First-principles data

TiRhAl2 (space group P4/mmm) was studied in OFR2, where its average volume per atom equals 14.6 Å^3/atom.
Within PET-OMat-S (machine-learned potential), AuAlSeS (space group P-1) is found to have an average volume per atom of 21.0 Å^3/atom.
Cu2CdSnSe2S2 (space group Fmm2) was studied in r2SCAN meta-GGA, where its average volume per atom equals 22.8 Å^3/atom.
SrPdRhGe2 (space group I-4m2) was studied in PET-OMat-S (machine-learned potential), where its average volume per atom equals 19.9 Å^3/atom.
Within optPBE-vdW, Cd2Mg2S3Se (space group Pmm2) (under 3 GPa pressure) is found to have an average volume per atom of 24.3 Å^3/atom.
Within optPBE-vdW, V4Rh4Zn3In (space group I4mm) (remark: doubtful: it relaxed to a cell whose proportions differ from the given one's by over 8%) is found to have an average volume per atom of 15.1 Å^3/atom.
Within optB88-vdW, Nb3W (space group Pm-3n) is found to have an average volume per atom of 17.8 Å^3/atom.
Within MACE-MPA-0 (machine-learned potential), BaNi (space group P63/mmc) is found to have an average volume per atom of 28.6 Å^3/atom.
Within SCAN, K2AlH5 (space group P4/mmm) is found to have an average volume per atom of 15.2 Å^3/atom.
ordered Ta1.5Nb0.5C (space group Pm) was studied in N12, where its average volume per atom equals 13.5 Å^3/atom.
Mg2Zn3Te5 (space group R3m) was studied in MACE-MPA-0 (machine-learned potential), where its average volume per atom equals 31.7 Å^3/atom.
Within r2SCAN meta-GGA, V2In (space group I4/mmm) (under uniaxial strain of +1.5% in the [001] direction) is found to have an average volume per atom of 16.0 Å^3/atom.
Within HISS+SOC, Ba4As (space group Pm-3m) is found to have an average volume per atom of 57.2 Å^3/atom.
Within r2SCAN+rVV10, Zr4NiGa (space group I422) is found to have an average volume per atom of 19.1 Å^3/atom.
CdHOBr (space group P6_3mc) (+4.5% (0001) biaxial strain) was studied in r2SCAN meta-GGA, where its average volume per atom equals 16.9 Å^3/atom.
Within optB88-vdW, Lu2S2BrI (space group Pmm2) is found to have an average volume per atom of 29.9 Å^3/atom.
Au4Se4BrCl3 (space group P1) was studied in r2SCAN+D3(BJ), where its average volume per atom equals 26.6 Å^3/atom.
TiPdNiGa (space group F-43m) was studied in DFT (PBEsol), where its average volume per atom equals 13.6 Å^3/atom.
Within DFT-LDA, FeCoNi2 (space group P4/mmm) (-2% (001) biaxial strain) is found to have an average volume per atom of 10.0 Å^3/atom.
Within r2SCAN meta-GGA, LaY3O6 (space group R3) is found to have an average volume per atom of 15.2 Å^3/atom.
Ge8SiC (space group Imm2) (-3.6% (001) biaxial strain) was studied in HSE06 hybrid DFT, where its average volume per atom equals 19.2 Å^3/atom.
Within r2SCAN meta-GGA, PbTi2O5 (space group C2) is found to have an average volume per atom of 12.4 Å^3/atom.
Cd4SSe2Te (space group R3m) (-1% (10-10) biaxial strain) was studied in DFT (PBEsol), where its average volume per atom equals 28.4 Å^3/atom.
Measurements on CdIn2S4 (Fd-3m) find a volume of 22.48 Å³/atom (diffraction). Within N12-SX, cadmium thioindate (space group I4/m) is found to have an average volume per atom of 26.7 Å^3/atom.
Within r2SCAN meta-GGA, AgCd2InO4 (space group I-42m) is found to have an average volume per atom of 16.3 Å^3/atom.
As measured, unstrained GaN (P63mc) has a volume of 11.52 Å³/atom (diffraction). rock-salt GaN (space group Fm-3m) (+1% uniaxial strain along [001]) was studied in DFT (PBEsol), where its average volume per atom equals 9.4 Å^3/atom.
Y8Si5C (space group I-4) was studied in DFT (PBEsol), where its average volume per atom equals 22.4 Å^3/atom.
Within PBEsol+D3, Al3NP2 (space group Imm2) (under 15 GPa pressure) is found to have an average volume per atom of 14.7 Å^3/atom.
LaCuGa (space group C2/m) was studied in r2SCAN+rVV10, where its average volume per atom equals 21.1 Å^3/atom.
Within HSE06 hybrid DFT, TaIrRhZn (space group I-4m2) (under uniaxial strain of +1.5% in the [001] direction) is found to have an average volume per atom of 14.7 Å^3/atom.
Lu3ScB8 (space group P6/mmm) was studied in r2SCAN+SOC, where its average volume per atom equals 10.8 Å^3/atom.
Within HSE06 hybrid DFT, ordered MgGe0.5Sn0.5 (space group I4/mmm) is found to have an average volume per atom of 21.2 Å^3/atom.